Computed values

Crystal; Symmetry; System; Theory; Remark; Result; measured
KMgAs; P4/nmm; neutral As vacancy (V_{As}), 24-atom supercell, referenced to the pure elements; PET-OMat-S (machine-learned potential); -; E_form 3.14 eV; -
In3Al6CN8; P1; far pair; PBE; -; "net spin magnetisation per cell 2 Bohr magnetons; largest on-site spin moment 0.298 Bohr magnetons"; -
In2AsSb; Pmn21; (100) surface, 4.5 Å film; rev-vdW-DF2; -; ionisation energy 5.10 eV; -
rock-salt GaAs; Fm-3m; -; PBEsol; doubtful; mean density of states in a window of roughly ±0.4 eV centred on E_F 0.486 states/eV per atom; -
Mg4ZnO5; -; (100) film, about 9 Å thick ({211} on the underlying cubic axes), with Sn for the outermost Mg; LAK; -; ionisation energy 5.42 eV; -
MgO; -; (110) film, about 7 Å thick, with Zn for the outermost Mg; PBEsol; -; calculated band-gap energy 0.95 eV; -
θ-Al2O3; C2/m; (100) surface, 17.2 Å film; revPBE+D3(BJ); -; ionisation energy 6.86 eV; -
CdSn5O6; Pmm2; -; r2SCAN+D3(BJ); -; "cell length a 3.783 Å; b-axis length 11.35 Å; lattice parameter c 4.692 Å"; -
InGaSeTe; P3m1; -; LDA; -; calculated band-gap energy 0.28 eV; -
In3GaSe2S2; P3m1; -; HSE06@PBE; -; "calculated maximum gap around the Fermi energy 1.073 eV; calculated energy of the lowest unoccupied state relative to the highest occupied state 1.073 eV"; -
LaSbTe; P4/nmm; -; MACE-MPA-0 (machine-learned potential); -; enthalpy of formation -1.31 eV per atom; -
LiCoAs(001) slab; P4/nmm; 18.2 Å thick film; LDA; doubtful: it includes the strain energy of another functional's geometry; surface formation energy 0.62 J m⁻²; -
MoAlB MAB phase; Cmcm; (001) surface, 10.8 Å film; PBE; -; WF 4.31 eV; -
ScZnGaO4; R3m; -; PBE; -; "calculated maximum gap around the Fermi energy 2.681 eV; calculated energy of the lowest unoccupied state relative to the highest occupied state 2.681 eV"; -
beta-GaS; P63/mmc; sheet, 1 layer; PBE0@PBE; -; ionisation energy 7.10 eV; GaS (P63/mmc): ionisation energy = 6.5 eV
PtS2; -; neutral S-on-Pt antisite (S_{Pt}) in a sheet, supercell of 36 atoms at an in-plane biaxial strain of +2%; PBE; -; E_vac − E_CBM 4.78 eV; -
HfZrSnSe6; -; neutral Hf-on-Zr antisite (Hf_{Zr}) in a sheet, 36-atom supercell, referenced to the pure elements; PBEsol; -; E_form 0.03 eV; -
In2AlGaSn8P4; P-6m2; -; PET-MAD-S 1.6 (machine-learned potential); -; "elastic stiffness constant C44 10.88 GPa; maximum zone-centre phonon frequency ω_max of the modelled cell 220.1 cm⁻¹"; -
Y3AlN4; R-3m; O substituting for N (next to 6 Y), 1 in 16; MACE-MPA-0+D3(BJ) (machine-learned potential); -; ΔE_sub -3.52 eV; -
HfZrS4(010) slab; P21/m; 5.6 Å thick film; PBEsol; -; surface formation energy 1.09 J m⁻²; -
Pb5S4Se; C2/m; neutral S vacancy (V_{S}) (site 1 of 2), 30-atom supercell, referenced to the pure elements; PBE; -; E_form 2.14 eV; -
GeSi5C2(11-20) slab; R3m; 8.2 Å thick film; PBE+D3(BJ); -; WF 4.65 eV; -
Ti2MnCo; P4/mmm; -; PBEsol; without LO-TO splitting; highest optical phonon frequency at Γ 360 cm⁻¹; -
SnS2; I-42d; (110) surface, 9.7 Å film; HSE06@PBE; -; E_vac − E_CBM 4.60 eV; SnS2 (P-3m1): electron affinity = 4.2 eV
TaC; -; thin (001)-oriented layer, around 11 Å in thickness; PBEsol; -; WF 3.70 eV; -
NdOI; P4/nmm; -; HSE06; -; largest on-site spin moment 2.834 Bohr magnetons; -
InGaAlAs3; P63mc; -; MACE-MPA-0 (machine-learned potential); -; enthalpy of formation -0.33 eV per atom; -
Lu2Pd2In; P4/mbm; (100) surface, 7.6 Å film; r²SCAN; -; surface formation energy 1.43 J m⁻²; -
SiGe; P3m1; (11-20) surface, 6.0 Å film, hydrogen-capped; PBE; -; calculated minimum direct energy gap 1.509 eV; -
4H-Ge; P63/mmc; (0001) surface, 20.0 Å film, hydrogen-capped; HSEsol; -; ionisation energy 4.66 eV; -
Ru; Fm-3m; -; PBEsol; -; "polarization-averaged intraband plasma energy 10.68 eV; mean ρ_0 × λ over crystal directions 3.483 10⁻¹⁶ Ω m²; Poisson's ratio (Voigt–Reuss–Hill average) 0.258; polycrystalline longitudinal elastic wave velocity v_l 6.953 km/s; transverse elastic wave velocity in the polycrystal 3.973 km/s; Debye temperature (elastic) 553.9 K"; "Ru (P63/mmc): product of resistivity and mean free path = 5.06 10⁻¹⁶ Ω m² (film, by Fuchs' model, Fuchs-Sondheimer fit of resistivity against thickness), Poisson's ratio = 0.245 (single crystal, Hill average of measured single-crystal constants), longitudinal speed of sound = 6530 m/s; Ru (hcp, P63/mmc): transverse speed of sound = 3740 m/s; Ru (hexagonal, P63/mmc): Debye temperature = 600 K (approximate)"
MoPt; -; thin (001)-oriented layer, thickness ≈ 10 Å, indexed as {10-10} in the underlying hexagonal cell, Ag substituted for the outermost Pt; LDA; doubtful; separation of the outermost nuclei along the surface normal 8.358 Å; -